Calculated properties

PBEsol predicts that hexagonal MoAs₂ (P6₃/mmc, hexagonal) has an average volume per atom of 18.7 Å³ per atom. In the lab, MoAs2 (C2) shows a volume of 16.77 Å³/atom (diffraction).
PBEsol gives CoIr2PdSi2Ge2 (P1) (2 + 2 superlattice) an average volume per atom of 14.2 Å³ per atom.
MACE-MPA-0 (machine-learned potential) gives ScPtPdCd (I-4m2) an average volume per atom of 17.5 Å³ per atom.
r²SCAN predicts that wurtzite HgTe (P6₃mc, hexagonal) (remark: doubtful) has an average volume per atom of 35.6 Å³ per atom. Experiment gives HgTe (F-43m) a volume of 33.85 Å³/atom (diffraction).